Simulation summary

GGA-PBE gives a sheet of GeSnSe4 a lattice parameter a of 3.757 Å, a lattice constant b of 6.508 Å, a mean NN distance of 2.628 Å, an out-of-plane distance between the outermost atoms of 3.142 Å, a shortest Sn–neighbor distance in the first coordination shell of 2.719 Å and a longest center-to-vertex distance in the Sn coordination polyhedron of 2.727 Å. GGA-PBE gives ordered W₀.₅Mo₀.₅N (P3m1, #156) ((0001) in-plane biaxial strain of -1.5%) a lattice parameter a of 2.818 Å, a c of 11.62 Å, a ρ_calc of 12.79 g/cm3, a mean NN distance of 2.154 Å, a shortest N–neighbor distance in the first coordination shell of 2.128 Å and a longest center-to-vertex distance in the N coordination polyhedron of 2.246 Å. GGA-PBE gives ordered PtNiGe₀.₅Si₁.₅ (P4mm, #99) ((001) in-plane biaxial strain of -1%) a lattice parameter a of 3.325 Å, a c of 9.899 Å, a ρ_calc of 10.08 g/cm3, a mean NN distance of 2.359 Å, a shortest Pt–neighbor distance in the first coordination shell of 2.417 Å and a longest center-to-vertex distance in the Pt coordination polyhedron of 2.973 Å. GGA-PBEsol predicts that VHfCu₂O₄ (P4/mmm, #123) (under 4 GPa) has a lattice parameter a of 4.298 Å, a c of 4.259 Å, a ρ_calc of 8.875 g/cm3, a mean NN distance of 2.130 Å, a shortest V–neighbor distance in the first coordination shell of 2.130 Å and a longest center-to-vertex distance in the V coordination polyhedron of 2.149 Å. GGA-PBE predicts that Ti₃SrBa₂O₉ (Pmm2, #25) has a lattice parameter a of 3.969 Å, a lattice constant b of 11.91 Å, a c of 4.146 Å and a ρ_calc of 5.508 g/cm3. GGA-PBEsol predicts that WTi₄C₅ (R3̄m, #166) (uniaxial strain ∥ [0001]: -1%) has a lattice parameter a of 3.044 Å, a c of 37.00 Å, a ρ_calc of 7.304 g/cm3, a mean NN distance of 2.141 Å, a shortest Ti–neighbor distance in the first coordination shell of 2.133 Å and a longest center-to-vertex distance in the Ti coordination polyhedron of 2.157 Å. rev-vdW-DF2 gives h-boron nitride (uniaxial strain ∥ [0001]: -2.4%) a lattice parameter a of 2.510 Å, a c of 6.390 Å, a ρ_calc of 2.364 g/cm3, a mean NN distance of 1.449 Å, a shortest N–neighbor distance in the first coordination shell of 1.449 Å and a longest center-to-vertex distance in the N coordination polyhedron of 1.449 Å. Experiment gives unstrained BN (h-BN, P63/mmc) a = 2.504, c = 6.66 Å (298 K, X-ray structural analysis). Experiment gives unstrained BN (hexagonal, P63/mmc) a density of 2.26 g/cm³. r2SCAN meta-GGA predicts that VZr₃Hf₂N₆ (C2, #5) (uniaxial strain ∥ [010]: +3%) has a lattice parameter a of 5.478 Å, a lattice constant b of 9.882 Å, a c of 5.453 Å, a ρ_calc of 9.142 g/cm3, a mean NN distance of 2.226 Å and a shortest Hf–neighbor distance in the first coordination shell of 2.208 Å. PBE+D3(BJ) predicts that Sn₃ZnO₄ (P4mm, #99) (under 1.5 GPa) has a lattice parameter a of 5.371 Å, a c of 4.508 Å, a ρ_calc of 6.200 g/cm3, a mean NN distance of 2.091 Å, a shortest Zn–neighbor distance in the first coordination shell of 2.017 Å and a longest center-to-vertex distance in the Zn coordination polyhedron of 2.017 Å. DFT-LDA predicts that TaRe (Cmmm) (+0.5% uniaxial strain along [010]) has a lattice parameter a of 3.139 Å, a lattice constant b of 4.532 Å, a c of 4.396 Å, a ρ_calc of 19.50 g/cm3, a mean NN distance of 2.701 Å and a shortest Ta–neighbor distance in the first coordination shell of 2.701 Å. GGA-PBEsol gives Zn₃Mn (P4/mmm, #123) ((001) in-plane biaxial strain of +1.6%) a lattice parameter a of 3.858 Å, a c of 3.539 Å, a ρ_calc of 7.916 g/cm3, a mean NN distance of 2.618 Å, a shortest Mn–neighbor distance in the first coordination shell of 2.618 Å and a longest center-to-vertex distance in the Mn coordination polyhedron of 2.728 Å. GGA-PBEsol gives ordered Ga₀.₅Al₀.₅Sb (R3m, #160) ((0001) in-plane biaxial strain of -1.2%) a lattice parameter a of 4.291 Å, a c of 21.41 Å, a ρ_calc of 4.964 g/cm3, a mean NN distance of 2.640 Å, a shortest Al–neighbor distance in the first coordination shell of 2.643 Å and a longest center-to-vertex distance in the Al coordination polyhedron of 2.670 Å. PBE+D3(BJ) gives 2H-tin disulfide a lattice parameter a of 3.667 Å, a c of 5.799 Å, a ρ_calc of 4.495 g/cm3, a mean NN distance of 2.582 Å, a shortest S–neighbor distance in the first coordination shell of 2.582 Å and a longest center-to-vertex distance in the S coordination polyhedron of 2.582 Å. Experimentally, it has a = 3.65, c = 5.89 Å (CdI2 type) and a density of 4.5 g/cm³ (288 to 298 K). GGA-PBEsol gives Y8O8STe3 (P4/mmm) (at 8 GPa) a lattice parameter a of 3.770 Å, a c of 23.50 Å, a ρ_calc of 6.236 g/cm3, a mean NN distance of 2.393 Å, a shortest S–neighbor distance in the first coordination shell of 3.162 Å and a longest center-to-vertex distance in the S coordination polyhedron of 3.892 Å. r2SCAN meta-GGA gives ThGa (Pnma) (+1.5% uniaxial strain along [001]) a lattice parameter a of 16.34 Å, a lattice constant b of 4.113 Å, a c of 6.163 Å, a ρ_calc of 9.679 g/cm3, a mean NN distance of 2.874 Å and a shortest Th–neighbor distance in the first coordination shell of 3.124 Å. As measured, ThGa (Pnma) has a = 16.346, b = 4.136, c = 6.053 Å (diffraction, on the paper's own axes). GGA-PBE predicts that farringtonite (Mg₃P₂O₈) has a lattice parameter a of 5.117 Å, a lattice constant b of 8.322 Å, a c of 8.941 Å, a ρ_calc of 2.661 g/cm3, a mean NN distance of 1.655 Å and a β (conventional cell) of 120.5 °. Experiment gives it a = 10.215, b = 4.739, c = 5.907 Å (chopinite (Mg-sarcopside), Mg3(PO4)2-II, 298 K, P21/a setting, powder XRD, on the paper's own axes) and a density of 2.76 g/cm³ (farringtonite, calculated X-ray density). PBE+D3(BJ) predicts that PtHfSe₄ (P2/m, #10) ((100) in-plane biaxial strain of -1.6%) has a lattice parameter a of 5.965 Å, a lattice constant b of 3.683 Å, a c of 6.011 Å, a ρ_calc of 8.678 g/cm3, a mean NN distance of 2.571 Å and a shortest Pt–neighbor distance in the first coordination shell of 2.539 Å. DFT-LDA gives SiO2 (P3121) a lattice parameter a of 4.877 Å, a c of 5.382 Å, a ρ_calc of 2.700 g/cm3 and a mean NN distance of 1.613 Å. In experiments on it, a = 4.91, c = 5.394 Å (quartz) and the density is 2.648 g/cm³ (quartz, single crystal, 298 K). GGA-PBE gives Mn6Cu2CO (P4/mmm) a lattice parameter a of 3.923 Å, a c of 7.860 Å, a ρ_calc of 6.655 g/cm3 and a mean NN distance of 2.109 Å. PBE+D3(BJ) predicts that ordered GeS₁.₇₅Se₀.₂₅ (P3m1, #156) ((0001) in-plane biaxial strain of +2%) has a lattice parameter a of 3.502 Å, a c of 22.72 Å, a ρ_calc of 4.086 g/cm3, a mean NN distance of 2.452 Å, a shortest S–neighbor distance in the first coordination shell of 2.443 Å and a longest center-to-vertex distance in the S coordination polyhedron of 2.448 Å. GGA-PBEsol predicts that CdBeNCl (P3m1, #156) has a lattice parameter a of 3.589 Å, a c of 6.162 Å, a ρ_calc of 4.128 g/cm3, a mean NN distance of 1.881 Å, a shortest Cd–neighbor distance in the first coordination shell of 2.156 Å and a longest center-to-vertex distance in the Cd coordination polyhedron of 2.156 Å. r²SCAN+D3(BJ) predicts that CuSr₂O₂Br₂ (I4/mmm, #139) (uniaxial strain ∥ [001]: +0.75%) has a lattice parameter a of 3.970 Å, a c of 17.39 Å, a ρ_calc of 5.220 g/cm3, a mean NN distance of 2.474 Å, a shortest Br–neighbor distance in the first coordination shell of 3.083 Å and a longest center-to-vertex distance in the Br coordination polyhedron of 3.139 Å. Experimentally, unstrained CuSr2O2Br2 (I4/mmm) has a = 3.991, c = 17.136 Å (diffraction). GGA-PBEsol gives SnCdH₃F₃ (Pmmm, #47) a lattice parameter a of 3.709 Å, a lattice constant b of 4.086 Å, a c of 8.822 Å, a ρ_calc of 3.616 g/cm3 and a mean NN distance of 1.940 Å. r2SCAN meta-GGA gives Nb₃TiO₈ (Immm, #71) (under 16 GPa) a lattice parameter a of 5.834 Å, a lattice constant b of 6.595 Å, a c of 6.750 Å, a ρ_calc of 5.813 g/cm3, a mean NN distance of 1.936 Å and a shortest Nb–neighbor distance in the first coordination shell of 1.959 Å. GGA-PBE gives BiAg₆SbSe₆ (R3, #146) a lattice parameter a of 11.86 Å, a c of 8.901 Å, a ρ_calc of 6.675 g/cm3, a mean NN distance of 2.618 Å, a shortest Ag–neighbor distance in the first coordination shell of 2.601 Å and a longest center-to-vertex distance in the Ag coordination polyhedron of 3.296 Å. rev-vdW-DF2 gives Sn₂MoS₂Se₄ (P3̄m1, #164) (under 3 GPa) a lattice parameter a of 3.609 Å, a c of 17.16 Å, a ρ_calc of 6.119 g/cm3, a mean NN distance of 2.600 Å, a shortest Sn–neighbor distance in the first coordination shell of 2.574 Å and a longest center-to-vertex distance in the Sn coordination polyhedron of 2.668 Å. GGA-PBEsol gives MgSrSe₂ (R3̄m, #166) ((0001) in-plane biaxial strain of -2.25%) a lattice parameter a of 4.032 Å, a c of 20.51 Å, a ρ_calc of 4.657 g/cm3, a mean NN distance of 2.827 Å, a shortest Mg–neighbor distance in the first coordination shell of 2.760 Å and a longest center-to-vertex distance in the Mg coordination polyhedron of 2.760 Å. GGA-PBE predicts that GaY₂AsN₄ (P3m1, #156) (under 3 GPa) has a lattice parameter a of 3.756 Å, a c of 10.04 Å, a ρ_calc of 5.126 g/cm3, a mean NN distance of 2.056 Å and an average distance from the As site to its 4 nearest neighbors of 2.105 Å. GGA-PBE gives ZrNb3Mo2N6 (P3m1) (-1.2% biaxial strain in the (0001) plane) a lattice parameter a of 2.901 Å, a c of 17.55 Å, a ρ_calc of 8.383 g/cm3, a mean NN distance of 2.203 Å, a shortest Nb–neighbor distance in the first coordination shell of 2.192 Å and a longest center-to-vertex distance in the Nb coordination polyhedron of 2.245 Å. GGA-PBE gives TlNi₂Sb (Cmc2₁, #36) a lattice parameter a of 8.040 Å, a lattice constant b of 6.894 Å and a c of 10.04 Å. GGA-PBEsol predicts that NaGaTe2 (I4/mcm) has a lattice parameter a of 8.084 Å, a c of 6.745 Å, a ρ_calc of 5.242 g/cm3 and a mean NN distance of 2.832 Å. Measurements on it find a = 8.22 Å. PBE+D3(BJ) gives ReTiS₃Se (P3m1, #156) ((0001) in-plane biaxial strain of -2%) a lattice parameter a of 3.221 Å, a c of 23.53 Å, a ρ_calc of 6.428 g/cm3, a mean NN distance of 2.413 Å, a shortest Ti–neighbor distance in the first coordination shell of 2.382 Å and a longest center-to-vertex distance in the Ti coordination polyhedron of 2.525 Å.